First-principles data

Calculations on YNiSi [P-6m2] with DFT-PBEsol yield a density of states within about 0.2 eV of the Fermi level of 0.774 states/eV per atom, a mean Fermi velocity of 4.151 10⁵ m/s, a shear modulus (Hill average) of 46.97 GPa, a Young's modulus (Hill average) of 123.3 GPa, an elastic constant C11 of 209.5 GPa and an elastic constant C12 of 101.5 GPa. With DFT-HSE06, we obtain for trigonal Sc$_2$N [#164] a density of states within about 0.2 eV of the Fermi level of 0.655 states/eV per atom, a mean Fermi velocity of 3.129 10⁵ m/s, an elastic constant C11 of 245.5 GPa, an elastic constant C12 of 67.76 GPa, an elastic constant C13 of 31.75 GPa and an elastic constant C33 of 222.2 GPa. When PdCoO2 (R-3m) at ambient pressure is measured, the plasma energy is 4.09 eV (single crystal, in the basal plane, Drude fit to the optical conductivity) and the plasma energy is 4.13 eV (in the basal plane, Drude-Lorentz fit to infrared conductivity). With DFT-r2SCAN, we obtain for delafossite PdCoO2 [R-3m] (at 2.5 GPa) a density of states within about 0.2 eV of the Fermi level of 0.119 states/eV per atom, a Drude plasma energy (mean over directions) of 3.821 eV, a Drude plasma energy (in the basal plane) of 4.676 eV, a resistivity times mean free path, ρλ (mean over directions) of 23.13 10⁻¹⁶ Ω m² and a resistivity times mean free path, ρλ (in the basal plane) of 15.45 10⁻¹⁶ Ω m². Calculations on tetragonal Ta$_2$Ge [#140] with DFT-PBEsol yield a density of states within about 0.2 eV of the Fermi level of 0.587 states/eV per atom, a shear modulus (Hill average) of 96.14 GPa, a Young's modulus (Hill average) of 251.1 GPa, an elastic constant C11 of 318.3 GPa, an elastic constant C12 of 174.2 GPa and an elastic constant C13 of 168.0 GPa.